Computed values

DFT (PBE) gives a nanosheet of ordered W0.75Mo0.25S2 (uniaxially strained in-plane by +2%, normal to a shortest lattice vector) an ionization energy of 5.62 eV. DFT (PBEsol) gives KScTi2O6 (space group Pmm2) (remark: doubtful) a mean electron mass of 1.35 m_e. DFT (PBEsol) gives cubic cadmium sulphide (space group F-43m) (remark: doubtful) a static permittivity of 9.9. Experiment gives CdS (P63mc) a static permittivity of 9.5 (single crystal, surface-wave substrate). HSE06 hybrid DFT predicts that SrPbZrTiO6 (space group Pmm2) (-3% uniaxial strain along [001]) has a calculated smallest direct gap of 4.250 eV. PET-OMat-S (machine-learned potential) predicts that NbVO5 (space group Cc) (+1.5% [001] uniaxial strain) has a volume of 11.9 Å³/atom. DFT (PBEsol) gives cubic double perovskite strontium chromium rhenium oxide (biaxially strained by -1.2% in the (110) plane) (remark: doubtful) a volume of 11.4 Å³/atom. Tersoff (force field) gives ordered Ge0.75Si0.25 (space group R-3m) (biaxially strained by +1.5% in the (0001) plane) an energy relative to the unstrained cell of 5.791 meV/atom and a mean in-plane stress, positive in tension of 2.746 GPa. DFT (PBEsol) gives AgCu3O2 (space group R-3m) (remark: doubtful) a mean electron mass of 0.80 m_e. MACE-MPA-0 (machine-learned potential) gives Ta2RuFe (space group P4/mmm) (remark: without LO-TO splitting) a top optical phonon of 174 cm-1. DFT (PBEsol) gives L10 AuCu (space group P4/mmm) a volume of 14.2 Å³/atom. In experiments on it, the volume is 14.39 Å³/atom (diffraction). DFT (PBE) predicts that LaLuSi2O7 (space group C2) has a volume of 13.8 Å³/atom. rev-vdW-DF2 gives Ge2ScGaTe5 (space group R3m) a calculated band gap of 0.00 eV. DFT (PBE) predicts that YNiAl (space group P-62m) has a lattice constant a of 6.962 Å, a lattice constant c of 3.919 Å, a density of 5.287 g/cm³ and a mean distance to the nearest neighbour of 2.696 Å. Experimentally, it has a = 7.045, c = 3.845 Å (hexagonal ZrNiAl type, 300 K, powder XRD). DFT (PBE) predicts that NbZr2O6 (space group Immm) (remark: without LO-TO splitting) has a top optical phonon of 618 cm-1. DFT (PBEsol) predicts that Zr2HfGeO8 (space group Cm) has a mean electron mass of 0.98 m_e. DFT (PBEsol) gives ordered In0.5Ga0.5P0.25As0.5Sb0.25 (space group Pmm2) (+0.8% [001] uniaxial strain) a volume of 26.2 Å³/atom. DFT (PBE) predicts that Mg3S2Te (space group P3m1) (remark: without LO-TO splitting) has a top optical phonon of 362 cm-1. vdW-DF-cx predicts that Mg3Zn4S3Se4 (space group Imm2) has a mean electron mass of 0.16 m_e. DFT-LDA gives LiMn2Se4 (space group Fd-3m) a density of states within about 0.4 eV of the Fermi level of 0.592 states/eV per atom, a spin polarisation near the Fermi level of -4.86 % and a largest spin moment on one atom of 3.073 μB. DFT (PBE) gives IrCuAl2 (space group P3m1) a volume of 14.6 Å³/atom. r2SCAN meta-GGA predicts that Na2SrGeS4 (space group I-42m) (+1.5% [001] uniaxial strain) has a lattice constant a of 7.121 Å, a lattice constant c of 7.622 Å, a density of 2.874 g/cm³, a mean distance to the nearest neighbour of 2.452 Å, a shortest distance from Ge to its first shell of neighbours of 2.222 Å and a longest distance from Ge to its first shell of neighbours of 2.222 Å. In the lab, unstrained Na2SrGeS4 (trigonal, R3c) shows a density of 2.998 g/cm³ (calculated from lattice parameters). LAK gives PtCu2Al (space group R-3m) a volume of 14.0 Å³/atom. DFT-LDA gives AuIn2 (space group Fm-3m) an elastic constant C44 of 25.94 GPa, a Poisson's ratio (Hill average) of 0.377, a longitudinal speed of sound in a polycrystal of 3.349 km/s, a transverse speed of sound in a polycrystal of 1.486 km/s and an elastic Debye temperature of 176.8 K. Measurements on it find a Debye temperature of 187 K. r2SCAN+D3(BJ)-ATM gives rutile germania (space group P42/mnm) a static permittivity of 12.7. Experimentally, it has a static permittivity of 14.5 (single crystal, in the basal plane, infrared reflectance).